First-principles data

formula & symmetry & case & method & remark & result & experiment \\
\hline
K2NiF4-type K$_2$ZnF$_4$ & - & $\mathrm{V_{F}}^{×}$ defect (2-fold site), 35-site supercell & r²SCANh & - & calculated maximum gap around the Fermi energy 3.789 eV; calculated gap between the highest occupied and lowest unoccupied levels 1.500 eV; cell spin magnetic moment 1 μB; largest on-site spin moment 0.115 μB & - \\
Pb$_4$Sn$_3$S$_6$Se & #8 & $\mathrm{V_{Pb}}^{×}$ defect (site 1 of 4), 42-site supercell & hybrid DFT (HSE06) & - & calculated maximum gap around the Fermi energy 0.568 eV; calculated gap between the highest occupied and lowest unoccupied levels 0.000 eV & - \\
Ba$_2$MgO$_3$ (barium magnesium oxide) & #15 & - & RS-DDH & - & calculated maximum gap around the Fermi energy 5.993 eV; calculated gap between the highest occupied and lowest unoccupied levels 5.993 eV & - \\
Zn$_2$SiO$_4$ phase II & - & - & DD-r²SCANH & - & calculated maximum gap around the Fermi energy 6.442 eV; calculated gap between the highest occupied and lowest unoccupied levels 6.442 eV & Zn2SiO4 (willemite, R-3): band gap = 5.4 eV \\
wolframite-type GaTaO$_4$ & - & $\mathrm{S_{O}}$ defect (next to 1 Ga and 2 Ta), doped with 12.5% sulfur & TASK & - & calculated maximum gap around the Fermi energy 2.744 eV; calculated gap between the highest occupied and lowest unoccupied levels 2.744 eV & undoped GaTaO4 (P2/c): band gap = 4.61 eV (powder, diffuse reflectance) \\
post-titanite CaGe$_2$O$_5$ & - & $\mathrm{K_{Ca}}$ defect, 1 in every 4 substituted & hybrid DFT (HSE06) & - & calculated maximum gap around the Fermi energy 2.328 eV; calculated gap between the highest occupied and lowest unoccupied levels 2.328 eV; cell spin magnetic moment 1 μB; largest on-site spin moment 0.479 μB & - \\
Gd$_3$InO$_6$ (gadolinium indium oxide) & #36 & $\mathrm{V_{Gd}}^{×}$ defect (site 1 of 2), 40-site supercell & DD-PBE0 & - & calculated maximum gap around the Fermi energy 2.703 eV; calculated gap between the highest occupied and lowest unoccupied levels 0.382 eV; cell spin magnetic moment 74 μB; largest on-site spin moment 6.913 μB & - \\
ZnIn$_2$GeN$_4$ & #121 & $\mathrm{Ag_{Zn}}$ defect, 1 in every 4 substituted & hybrid DFT (HSE06) & - & calculated maximum gap around the Fermi energy 0.515 eV; calculated gap between the highest occupied and lowest unoccupied levels 0.000 eV & - \\
Sr7H12Cl2 & P-6 & - & hybrid DFT (HSE06) & - & calculated maximum gap around the Fermi energy 4.968 eV; calculated gap between the highest occupied and lowest unoccupied levels 4.968 eV & - \\
GeS$_2$ & #122 & $\mathrm{Te_{S}}$ defect, doped with 3.12% tellurium & HISS & - & calculated maximum gap around the Fermi energy 3.425 eV; calculated gap between the highest occupied and lowest unoccupied levels 3.425 eV & undoped GeS2 (amorphous): optical gap = 3.07 eV \\
tetragonal BeAg2SnS4 & I-42m, No. 121 & - & DFT-LDA & - & calculated maximum gap around the Fermi energy 0.228 eV; calculated gap between the highest occupied and lowest unoccupied levels 0.228 eV & - \\
Pb$_6$S$_2$Se$_3$Te & #156 & $\mathrm{Se_{S}}^{×}$ defect (site 1 of 2), 36-site supercell & DFT (r2SCAN) & - & calculated maximum gap around the Fermi energy 0.709 eV; calculated gap between the highest occupied and lowest unoccupied levels 0.709 eV & - \\
CaCrF$_5$ (calcium chromium fluoride) & #15 & - & DD-RSH-CAM & - & calculated maximum gap around the Fermi energy 10.72 eV; calculated gap between the highest occupied and lowest unoccupied levels 10.72 eV; largest on-site spin moment 2.620 μB & - \\
NaLiBa$_2$H$_6$ (sodium lithium barium hydride) & #123 & $\mathrm{Ba_{Li}}^{×}$ defect, 40-site supercell & hybrid DFT (HSE06) & - & calculated maximum gap around the Fermi energy 2.372 eV; calculated gap between the highest occupied and lowest unoccupied levels 0.247 eV; cell spin magnetic moment 1 μB; largest on-site spin moment 0.073 μB & - \\
SrScPO & Pmc21 & - & hybrid DFT (HSE06) & - & calculated maximum gap around the Fermi energy 2.228 eV; calculated gap between the highest occupied and lowest unoccupied levels 2.228 eV & - \\
Ba2LaTaO6 & R-3 & neutral O interstitial, 30-atom cell & hybrid DFT (HSE06) & - & calculated maximum gap around the Fermi energy 5.012 eV; calculated gap between the highest occupied and lowest unoccupied levels 5.012 eV & - \\
SiO$_2$ & #1 & $\mathrm{Se_{O}}$ defect (site 8 of 8), 1 in every 40 substituted & DFT-LDA & - & calculated maximum gap around the Fermi energy 4.172 eV; calculated gap between the highest occupied and lowest unoccupied levels 4.172 eV & undoped SiO2 (amorphous): band gap = 8.9 eV (approximate) \\
Mg$_3$ZnO$_4$ (magnesium zinc oxide) & #12 & - & HISS & - & calculated maximum gap around the Fermi energy 5.123 eV; calculated gap between the highest occupied and lowest unoccupied levels 5.123 eV & - \\
InSeS & #14 & $\mathrm{O_{i}}^{×}$ defect, 24-site supercell & HISS & - & calculated maximum gap around the Fermi energy 2.525 eV; calculated gap between the highest occupied and lowest unoccupied levels 2.525 eV & - \\
Cu$_2$CdSnS$_2$Se$_2$ & #42 & $\mathrm{Pb_{Sn}}$ defect, 1 in every 4 substituted & HISS & doubtful & calculated maximum gap around the Fermi energy 1.129 eV & - \\
MgZn$_5$S$_5$Te & #156 & $\mathrm{Zn_{Mg}}^{×}$ defect, 48-site supercell & hybrid DFT (HSE06) & - & calculated maximum gap around the Fermi energy 1.177 eV; calculated gap between the highest occupied and lowest unoccupied levels 1.177 eV & - \\
thortveitite (Sc$_2$Si$_2$O$_7$) & #12 & $\mathrm{Nb_{Sc}}$ defect, 1 in every 6 substituted & RS-DDH & - & calculated maximum gap around the Fermi energy 3.598 eV; calculated gap between the highest occupied and lowest unoccupied levels 3.248 eV; cell spin magnetic moment 2 μB; largest on-site spin moment 1.219 μB & - \\
GaSF & #58 & $\mathrm{P_{S}}$ defect, 1 in every 8 substituted & HSE06+D3 & - & calculated maximum gap around the Fermi energy 2.285 eV; calculated gap between the highest occupied and lowest unoccupied levels 2.285 eV; cell spin magnetic moment 1 μB; largest on-site spin moment 0.405 μB & - \\
Ga$_5$P$_3$As$_2$ & #8 & - & r²SCAN-L & - & calculated maximum gap around the Fermi energy 1.478 eV; calculated gap between the highest occupied and lowest unoccupied levels 1.478 eV & GaAs0.4P0.6 (alloy, F-43m): band gap = 2.1 eV (300 K) \\